Within r2SCAN+SOC, LaYBi (space group I4/mmm) (remark: doubtful: it includes the strain energy of another functional's geometry) is found to have a formation energy per atom of -0.8 eV per atom.
A neutral W vacancy (site 4 of 4) in V5W11 (space group P4/mmm) (32-atom cell, V-rich) was studied in r2SCAN meta-GGA, where its energy of formation equals 4.1 eV.
Within HSE06 hybrid DFT, a neutral O vacancy (next to 2 Ti and 1 W) in monoclinic W2TiVO8 (space group #10) (24 atoms per supercell, pure elements as reference) (remark: not the ground state; doubtful: it includes the strain energy of another functional's geometry) is found to have an energy of formation of 5.7 eV.
Within rVV10, CoI3 (space group C2/m) (remark: doubtful) is found to have an average electron effective mass of 1.07 m0.
Within PET-OMat-S (machine-learned potential), a neutral Pt-on-Fe antisite in tetragonal TaFePt2 (space group #139) (36 atoms per supercell, pure elements as reference) is found to have an energy of formation of -0.6 eV.
Within r2SCAN meta-GGA, tetragonal Ba2CaMg3 (space group #123) is found to have an electronic DOS in a window of about ±0.4 eV centered on the Fermi energy of 0.898 states/eV per atom.
The (100) surface of Ni7GaP2 (space group I4/mmm) (7.2 Å film) was studied in r2SCAN meta-GGA, where its electronic DOS in a window of about ±0.2 eV centered on the Fermi energy equals 0.606 states/eV per atom.
Within HSE06 hybrid DFT, monoclinic ordered KTe0.5Se1.5 (space group #14) is found to have a formation energy per atom of -0.8 eV per atom.
Within PET-OMat-S (machine-learned potential), a neutral Ga vacancy (site 2 of 3) in orthorhombic InGa5P6 (space group #25) (24 atoms per supercell, pure elements as reference) is found to have an energy of formation of 4.2 eV.
Within r2SCAN meta-GGA, Pb on the As site in tetragonal Ba2As (space group #139) (1-in-10 replacement) is found to have a ΔE_sub of 1.3 eV.
Within DFT (PBEsol), monoclinic Pt2Ni8Ga (space group #12) is found to have an average volume per atom of 12 Å3/atom.
Within HSE06 hybrid DFT, the (0001) surface plane of rhombohedral Au2AgZn4 (space group #166) (film thickness 20.7 Å) (remark: doubtful: it includes the strain energy of another functional's geometry) is found to have a specific surface energy of 0.8 J m⁻².
Within r2SCAN meta-GGA, fct CoPt is found to have an electronic DOS in a window of about ±0.4 eV centered on the Fermi energy of 0.836 states/eV per atom, a spin polarization near the Fermi level of -63.23 % and a largest atomic spin magnetic moment of 2.113 μ_B. Measurements on it find an ordered moment of 1.7 μB (for Co, on a powder).
Within SCAN+rVV10, Zr on the Al site (site 2 of 2) in D022 VAl3 (6.67% Zr-doped) is found to have an electronic DOS in a window of about ±0.4 eV centered on the Fermi energy of 0.372 states/eV per atom.
Within SevenNet-0+D3(BJ) (machine-learned potential), As on the Cu site in tetragonal Cu2ZnSnSe4 (space group #121) (1-in-10 replacement) is found to have a ΔE_sub of 1.4 eV.
A neutral Si vacancy (next to 1 Ge and 3 Si) in orthorhombic ordered Si0.5Ge0.25Sn0.25 (space group #40) (32 atoms per supercell) was studied in r2SCAN meta-GGA, where its max. displacement of host atoms equals 2.523 Å.